DFT results

When a (101̄0)-oriented surface of 2H-indium monoarsenide (11.3-Å-thick slab) is calculated with DFT-LDA, the calculated band gap is 0.44 eV. When InAs (wurtzite, P63mc) is measured, the band gap is 0.44 eV (nanostructure, 300 K, polarized photocurrent spectroscopy). We ran GLLB-SC on a (101̄1)-oriented surface of rhombohedral lithium orthotellurate (Li₆TeO₆) (R3̄, no. 148) (15.0-Å-thick slab) and found that its calculated band gap is 5.23 eV. We ran DFT (PBE) on trigonal Cd₃Hg₃S₃Te₂Se (P31m, no. 157) and found that its calculated band gap is 0.00 eV. We ran optB88-vdW on monoclinic Sc₅InN₆ (C2/m, no. 12) and found that its calculated band gap is 0.55 eV. We ran DFT (PBE) on a (001)-oriented surface of sodalite-type magnesium monoxide (9.4-Å-thick slab) and found that its calculated band gap is 0.64 eV. Measurements on bulk MgO (magnesia, Fm-3m) find a band gap of 7.8 eV. We ran DFT (r2SCAN) on a sheet of 1T-PtSe2 (P-3m1) (2 layers) and found that its calculated band gap is 0.36 eV. In the lab, PtSe2 (1T monolayer, P-3m1) shows a band gap of 2.0 eV (monolayer, film, 77 K, scanning tunnelling spectroscopy). We ran PBE0@PBE on an ultrathin sheet of monoclinic ordered W₀.₇₅Mo₀.₂₅S₁.₇₅Te₀.₂₅ (Cm, no. 8) (1L) and found that its calculated band gap is 2.93 eV. When zinc-blende SnC (F-43m) is calculated with GW (G0W0@PBE), the calculated band gap is 1.27 eV. When the (100) surface of TaNbN2 (Imm2) (10.1 Å film) is calculated with DFT (PBE), the calculated band gap is 0.00 eV. We ran HSE06@PBE on monoclinic ordered CdAl₁.₅Ga₀.₅S₄ (C2, no. 5) and found that its calculated band gap is 3.64 eV. When an ultrathin sheet of monoclinic ordered Mg₀.₅Zn₀.₅H₂O₂ (P2/m, no. 10) (1L) is calculated with HSE06@PBE, the calculated band gap is 4.36 eV. When orthorhombic RuCoNi₂PtAl₅ (Amm2, no. 38) is calculated with DFT (PBEsol), the calculated band gap is 0.00 eV.